tetragonal ZrBeN2 in I-42d, No. 122; DFT (r2SCAN); density 4.68 g/cm³; energy above competing phases 315 meV/atom; cohesive energy 6.01 eV/atom
NaTl2CrCl6 in P-3m1; r²SCAN+U; volume 28.3 Å³/atom
orthorhombic FeMnLiO4 in Imma, No. 74; r²SCAN+rVV10; magnetic moment 0.29 μB/atom
monoclinic Cu2BiI5 in Cm, No. 8; r²SCAN+rVV10; magnetic moment 0.00 μB/atom
monoclinic V2SrO4 in C2/m, No. 12; DFT (PBE); volume 12.7 Å³/atom
monoclinic Rb2TeS2 in C2/c, No. 15; DFT (r2SCAN); magnetic moment 0.00 μB/atom
monoclinic Cr5F13 in C2/m, No. 12; r²SCAN+U; largest atomic moment 3.00 μB; magnetisation 0.00 T; lead of parallel spins over the best other order -13 meV per magnetic atom
monoclinic SrBaK2As2 in P21/m, No. 11; DFT (r2SCAN); electronic permittivity by r2SCAN 5.98
rhombohedral SmNaSe2 in R-3m, No. 166; DFT (PBE); formation energy -1.70 eV/atom
rhombohedral Be2Sc2C2O in R-3m, No. 166; DFT (r2SCAN); calculated band gap 0.56 eV
monoclinic Sn2La3Si in C2/m, No. 12; DFT (r2SCAN); lowest plasma frequency of any direction 1.44 eV; highest plasma frequency of any direction 2.39 eV; root-mean-square Fermi velocity 2.78 10⁵ m/s; resistivity times mean free path 42.7 10⁻¹⁶ Ω m²; resistivity times mean free path, along the best axis 28.3 10⁻¹⁶ Ω m²; resistivity times mean free path, along the worst axis 68.2 10⁻¹⁶ Ω m²
monoclinic InCs2SbI6 in C2/m, No. 12; DFT (r2SCAN); magnetic moment 0.00 μB/atom
tetragonal MnLiP in P4/nmm, No. 129; DFT (r2SCAN); magnetic moment 0.00 μB/atom
tetragonal Th5Li2Sb4O6 in P4mm, No. 99; DFT (r2SCAN); magnetic moment 0.00 μB/atom
trigonal ZnLiNaO2 in P3m1, No. 156; AFQMC on cohesion (against r²SCAN); correction by AFQMC to the cohesive energy 0.03 eV per atom
monoclinic MnCoNd2O6 in P21/m, No. 11; r²SCAN+U; volume 11.6 Å³/atom
orthorhombic MnRb2F5 in Cmc21, No. 36; r²SCAN+U+rVV10; formation energy -2.97 eV/atom
tetragonal MnCaPH in P4/nmm, No. 129; r²SCAN+rVV10; magnetic moment 0.00 μB/atom
tetragonal Be4NiFe in P4/mmm, No. 123; DFT (r2SCAN); magnetic moment 0.41 μB/atom
PbFCl-type EuOCl in P4/nmm; DFT (r2SCAN); formation energy -2.89 eV/atom [measured: formation enthalpy -903.4 kJ/mol (solution calorimetry in 1.000 N HCl)]
hexagonal In9Ir2Ca in P6/mmm, No. 191; DFT (r2SCAN); formation energy -0.29 eV/atom
monoclinic BeSO4 in Pc, No. 7; DFT (PBE); magnetic moment 0.00 μB/atom
tetragonal Bi2Mn2Sr in I4/mmm, No. 139; r²SCAN+rVV10; volume 27.8 Å³/atom
tetragonal Zn3Pt2Ir2Mg in P4/mmm, No. 123; DFT (r2SCAN); formation energy -0.48 eV/atom